[r2SCAN+D3(BJ)] C14H12F4I2N2 in P21/c: volume per atom = 11.7 Å³ per atom [lab value: volume = 12.43 Å³/atom (123 K, diffraction)]
[r2SCAN] ZnSnS2 in Pmmm: N(E) within ~0.4 eV of EF = 0.103 states/eV per atom